{"compound": "rutile GeO2", "space_group": "P42/mnm", "method": "PBEsol+D3(BJ)", "remark": "without LO-TO splitting", "ω_max(Γ) [cm⁻¹]": 850, "lab value": "highest zone-centre phonon 873 cm⁻¹ (rutile-type, 300 K, micro-Raman spectroscopy)"}